DFT results

With SevenNet-0 (machine-learned potential), we obtain for Mg3HgS2Se2 (R3m, rhombohedral) a volume of 26.0 Å³ per atom.
With HSE06 hybrid DFT, we obtain for HfMoGe (Pnma) (+3% biaxial strain in the (100) plane) a volume of 17.6 Å³ per atom.
Calculations on Ba3NiO4 (R-3c, rhombohedral) (ε_[11-20] = -1.2%, uniaxial) with MACE-MPA-0+D3(BJ) (machine-learned potential) yield a volume of 18.7 Å³ per atom.
With HSE06 hybrid DFT, we obtain for GaAl3N3As (Pm, monoclinic) a volume of 13.1 Å³ per atom.
With HSE06+D3(BJ), we obtain for HfNb2S6 (P-31m, trigonal) a volume of 18.7 Å³ per atom.
Calculations on YSc2Au3 (P4/mmm, tetragonal) with DFT (PBEsol) yield a volume of 20.0 Å³ per atom.
Calculations on RhPd (P3m1, trigonal) with HSE06 hybrid DFT yield a volume of 14.2 Å³ per atom.
With SevenNet-l3i5 (machine-learned potential), we obtain for PbPtO4 (I41md, tetragonal) a volume of 13.1 Å³ per atom.
Calculations on WCr2 (Fd-3m) with HSE06 hybrid DFT yield a volume of 12.7 Å³ per atom.
As measured, unstrained Sn (I41/amd) has a volume of 27.06 Å³/atom (298 K, diffraction). With DFT (PBEsol), we obtain for β-tin (I41/amd, tetragonal) (ε_[001] = +1%, uniaxial) a volume of 27.0 Å³ per atom.
Calculations on Mg2LiGaS4 (I-42m, tetragonal) with HSE06 hybrid DFT yield a volume of 21.4 Å³ per atom.
Calculations on Co4Al3Ge (P4/mmm) (-2% biaxial strain in the (001) plane) with DFT (PBEsol) yield a volume of 11.2 Å³ per atom.
With r²SCAN+rVV10, we obtain for Ga7AlS8 (P3m1, trigonal) a volume of 21.6 Å³ per atom.
In the lab, Ca2AsI (R-3m) shows a volume of 31.10 Å³/atom (diffraction). With r2SCAN meta-GGA, we obtain for Ca2AsI (R3m, rhombohedral) a volume of 31.7 Å³ per atom.
With PET-OMAD-S (machine-learned potential), we obtain for Mg3GeC2N6 (C2/m, monoclinic) a volume of 11.7 Å³ per atom.
With SevenNet-l3i5 (machine-learned potential), we obtain for HfCuPtPd (Pmmm, orthorhombic) a volume of 15.7 Å³ per atom.
With r2SCAN meta-GGA, we obtain for Mg3HfZr5 (Cm) a volume of 23.4 Å³ per atom.
With HISS, we obtain for cubic magnesium peroxide (-4.5% (001) biaxial strain) a volume of 8.7 Å³ per atom.
Calculations on Hf2V3Co (R-3m, rhombohedral) (ε_[11-20] = +1%, uniaxial) with DFT (PBEsol) yield a volume of 15.1 Å³ per atom.
Calculations on K2NiF4-type Ba2RuO4 with DFT (PBEsol) yield a volume of 14.7 Å³ per atom.
With r2SCAN meta-GGA, we obtain for InAl3Bi4 (P3m1, trigonal) a volume of 33.8 Å³ per atom.
With vdW-DF3-opt2, we obtain for W2ZrTiN4 (P3m1, trigonal) a volume of 10.4 Å³ per atom.
With DFT (PBEsol), we obtain for YbRu2P2 (I4/mmm, tetragonal) a volume of 15.2 Å³ per atom.
With HSE06 hybrid DFT, we obtain for V2SiMoC4 (P3m1, trigonal) (-1% (0001) biaxial strain) a volume of 11.1 Å³ per atom.
Calculations on 2H delafossite YCuO2 with MS-PBEl yield a volume of 15.7 Å³ per atom.
With DFT (PBEsol), we obtain for Y3CuSe6 (P-1, triclinic) a volume of 24.1 Å³ per atom.
Calculations on BeCd3O4 (I-42m, tetragonal) with r2SCAN meta-GGA yield a volume of 13.1 Å³ per atom.
Calculations on Pt4Ag (C2/m, monoclinic) with r2SCAN meta-GGA yield a volume of 15.6 Å³ per atom.
With DFT (PBEsol), we obtain for MgZn2STe2 (Imm2, orthorhombic) a volume of 26.2 Å³ per atom.
With DFT (PBEsol), we obtain for AcLaTl2S4 (P2/m, monoclinic) a volume of 29.0 Å³ per atom.
With DFT-LDA, we obtain for CsRbPtH2 (R3m, rhombohedral) a volume of 27.2 Å³ per atom.
Experimentally, NbSi2 (P6222) has a volume of 14.60 Å³/atom (diffraction). With r2SCAN meta-GGA, we obtain for C40 niobium disilicide a volume of 14.6 Å³ per atom.